First-principles data

Crystal, Space group, Functional, V/N [Å^3/atom], lab value
C19H16CrO3Si, No. 2, r2SCAN+rVV10, 10.6, -
SnPdAg2, No. 216, r²SCAN, 17.7, -
Ta2CrO5N, No. 7, r2SCAN+U, 11.3, -
Pd3Cu, I4/mmm, r²SCAN, 14.2, -
PbTcBr6, C2/m, r2SCAN+rVV10, 34.8, -
BaLaCu10, Pmmm, r²SCAN, 16.1, -
RbAg5S3, P-62c, r²SCAN, 23.6, "volume 22.70 Å³/atom (296 K, diffraction)"
Mg10ZnIn6, P-31m, r²SCAN, 22.8, -